First-principles data

PBE+D4 gives a two-dimensional structure of monoclinic BiSbTe3 [#10] (2-layer) a theoretical direct band gap of 0.483 eV.

WC predicts that orthorhombic Sc2AlN3 [#71] has a theoretical direct band gap of 1.547 eV.

HSE06@PBE predicts that tetragonal LiAgCl2(110) surface [#123] (13.3 Å thick film) has a theoretical direct band gap of 4.532 eV.

HSE06@PBE predicts that rhombohedral Zr2Pt2GeSi(11-20) surface [#160] (8.7 Å thick film) (remark: doubtful: the step to a band edge, which was taken from another method's bands, may not hold here) has a theoretical direct band gap of 0.301 eV.

GLLB-SC predicts that trigonal GeSi3(11-20) surface [#156] (H-passivated thin film, t = 3.9 Å) has a theoretical direct band gap of 4.806 eV.

HSE06 predicts that rhombohedral Pb2SSe [#166] has a theoretical direct band gap of 0.719 eV. In the lab, PbS0.5Se0.5 (alloy, Fm-3m) shows a band gap of 0.33 eV (300 K).

HSE06@PBE predicts that a two-dimensional structure of monoclinic MgHgI4 [#11] (1 monolayer) has a theoretical direct band gap of 3.008 eV.

LDA predicts that 4H-Ge(10-10) surface (H-passivated thin film, t = 3.5 Å) has a theoretical direct band gap of 1.598 eV.

r2SCAN predicts that rhombohedral Al2O3(11-20) surface [#160] (10.6 Å thick film) has a theoretical direct band gap of 4.099 eV. When bulk Al2O3 (sapphire, R-3c) is measured, the band gap is 8.86 eV (perpendicular orientation).

PBE0@PBE predicts that hexagonal MgZnSe2(10-10) surface [#186] (10.8 Å thick film) has a theoretical direct band gap of 3.421 eV.

HSE06@PBE gives the (110) facet of hafnon (HfSiO4) (11.7 Å thick film) a theoretical direct band gap of 6.268 eV.

rev-vdW-DF2 gives a two-dimensional structure of trigonal Sc2Ge2S5 [#164] (1 monolayer) a theoretical direct band gap of 1.083 eV.

HSEsol predicts that a two-dimensional structure of monoclinic WMoSe4 [#12] (1 monolayer) has a theoretical direct band gap of 1.955 eV. Experimentally, bulk WMoSe4 (alloy, P63/mmc) has a smallest direct gap of 1.6 eV (80 K, reflectance).

HSE06 gives monoclinic Sn3SSe5 [#8] a theoretical direct band gap of 1.461 eV. As measured, Sn3SSe5 (alloy, P-3m1) has an optical gap of 1.41 eV (300 K, piezoreflectance).

r2SCAN+rVV10 predicts that a two-dimensional structure of rhombohedral GeSb2Se2Te2 [#160] (1 monolayer) has a theoretical direct band gap of 0.448 eV.

r2SCAN predicts that rhombohedral CdGeSe2 [#160] has a theoretical direct band gap of 0.465 eV.

HSE06@PBE predicts that Sn2S3Se [Cm] has a theoretical direct band gap of 1.881 eV.

HSE06@PBE predicts that alpha-MoTe2 has a theoretical direct band gap of 1.464 eV. Experimentally, it has a smallest direct gap of 1.06 eV (spectroscopic ellipsometry).

LDA gives the (001) surface of HfOS [P213] (5.6 Å film) a theoretical direct band gap of 2.598 eV.

PBE0@PBE gives the (110) surface of MgO [Fm-3m] (13.4 Å film) a theoretical direct band gap of 4.452 eV. When bulk MgO (Fm-3m) is measured, the band gap is 7.8 eV.

PBE+D2 gives tetragonal Li4NH(110) surface [#88] (6.8 Å thick film) a theoretical direct band gap of 1.877 eV.

HSE06 gives trigonal SnCSi [#156] a theoretical direct band gap of 0.453 eV.

PBE gives rhombohedral Pb2SeTe [#166] a theoretical direct band gap of 0.642 eV. In the lab, PbSe0.5Te0.5 (alloy, Fm-3m) shows a band gap of 0.3 eV (300 K, optical gap).

HSE06 predicts that hexagonal GeSb2Te4 [#166] has a theoretical direct band gap of 0.503 eV.